DFT results

Calculations on Sc3MgO in Pm-3m, no. 221 with DFT-HSE06 (remark: without LO-TO splitting) yield a maximum zone-center phonon frequency (no LO-TO splitting) of 408 cm⁻¹. Calculations on alpha-quartz GeO2 in P3121, no. 152 with rigid-ion Morse (force field) yield a volume of 16.6 Å^3/atom. In experiments on GeO2 (P3121), the volume is 13.54 Å³/atom (298 K, diffraction). With AM05, we obtain for Bi2CaSrO6 in R3, no. 146 a hole eff. mass (directional harmonic avg.) of 2.556 mₑ. With r2SCAN+SOC, we obtain for SnZrHf in I4mm, no. 107 a D(E) averaged from about 0.2 eV below to about 0.2 eV above E_F of 0.502 states/eV per atom and a mean magnitude of the group velocity on the Fermi surface of 3.088 10⁵ m/s. With DFT-HSE06, we obtain for CaPb2AsBr2Cl in P4/mmm, no. 123 (at the lattice parameters of Pb2CaSbBr2Cl) a D(E) averaged from about 0.2 eV below to about 0.2 eV above E_F of 0.052 states/eV per atom. With DFT (LDA), we obtain for wolframite NbInO4 (remark: doubtful: it includes the strain energy of another functional's geometry) an enthalpy of formation of -2.62 eV atom⁻¹. With DFT-PBEsol, we obtain for NaCP in Cc a θ_D from the mean sound velocity of 227.4 K. With DFT-PBEsol, we obtain for YLaRu2Sn2 in P4mm a c33 of 123.4 GPa, a c44 of 14.64 GPa, a ħω_p (directional average) of 2.665 eV, an ab-plane unscreened plasma frequency of 2.763 eV, a Drude plasma energy ħω_p along the c axis of 2.457 eV and a product of resistivity and electron mean free path, averaged over directions of 21.11 10⁻¹⁶ Ω m². Calculations on NbCr2C2N in Amm2 with DFT-PBEsol yield a minimum optical phonon frequency ω_min at the Γ point (imaginary modes negative) of 282.1 cm⁻¹. With PET-MAD-S 1.6 (machine-learned potential), we obtain for Hg6SeTe5 in Pmm2, no. 25 (remark: metallic, and in good metals electrons carry most of the heat; the lattice part leaves out scattering by electrons, so may be too high) a direction-averaged lattice contribution to the thermal conductivity at 300 K of 0.802 W m-1 K-1 and an orientation-averaged phonon thermal conductivity at 300 K for isotopically pure material of 0.803 W m-1 K-1. Calculations on AlIn3PAs3 in R3m, no. 160 (uniaxial [1-100] strain of -1.5%) with r2SCAN+D4 yield a volume of 25.9 Å^3/atom. Calculations on InScGd2O in P4/mmm, no. 123 with PBEsol+U (remark: not the ground state) yield a total magnetic moment per atom of 2.96 μB/atom. With HISS, we obtain for AlZnNi3Ca in P2/m, no. 10 a calculated energy gap of 0.00 eV. Calculations on Cs2KInBrCl3 in Pm with revTPSS (remark: doubtful: it includes the strain energy of another functional's geometry) yield an alloy formation enthalpy from the P2/m parent compounds Cs2KInBr4 and Cs2KInCl4 of 3.778 meV per atom. Calculations on BiAlCaO in P63mc, no. 186 with DFT-r2SCAN yield an average electron effective mass of 0.22 mₑ. With DFT-PBEsol, we obtain for SrLaNO in R3m (remark: doubtful: it relaxed to a cell whose proportions differ from the given one's by over 8%) a highest Γ-point phonon frequency of the simulation cell of 461.1 cm⁻¹. Calculations on AlCa2AsO6 in Fm-3m, no. 225 (at the lattice parameters of Sr2AlAsO6) with AM05 yield a calculated smallest valence-to-conduction band gap at the same k-point of 1.519 eV. Calculations on AgMgRbTe2 in I-4m2, no. 119 (uniaxial [001] strain of -1%) with DFT-r2SCAN (remark: doubtful: two programs disagree under PBEsol) yield a linear birefringence (e-ray index minus o-ray index) of -0.144. Calculations on WTaMoRu in P4mm (on the lattice of TiTaMoRu) with MS0 yield a D(E) averaged from about 0.2 eV below to about 0.2 eV above E_F of 0.584 states/eV per atom and a mean magnitude of the group velocity on the Fermi surface of 4.063 10⁵ m/s. With TPSSh, we obtain for delafossite CuScO2 in R-3m, no. 166 (uniaxial [1-100] strain of -2.4%) a calculated smallest valence-to-conduction band gap at the same k-point of 3.084 eV. When unstrained CuScO2 (3-layer polytype, R-3m) is measured, the optical gap is 3.88 eV (powder, UV-vis absorption spectra). With GW (G₀W₀@HSE06), we obtain for AlPS2TeSe in P1, no. 1 ((1,1) superlattice) a calculated energy gap of 2.71 eV. Calculations on Sb4S5 in P21 with r2SCAN+D3(BJ) yield a ρ_calc of 4.081 g/cm³, an average nearest-neighbor distance of 2.442 angstrom, an a-axis length of 6.880 angstrom, a unit-cell parameter b of 11.94 angstrom, a c of 7.085 angstrom and a ∠(a, c) of the conventional cell of 115.2 deg. With DFT-HSE06, we obtain for ThO2 in Fm-3m (at 12 GPa) a calculated smallest valence-to-conduction band gap at the same k-point of 6.316 eV. In experiments on ThO2 (fluorite (cubic), Fm-3m) at ambient pressure, the band gap is 5.4 eV (single crystal, spectroscopic ellipsometry). Calculations on IrTiGe in P-6m2, no. 187 (+1.5% axial strain along [0001] at fixed cross-section) with DFT-PBEsol yield a minimum optical phonon frequency ω_min at the Γ point (imaginary modes negative) of 106.1 cm⁻¹.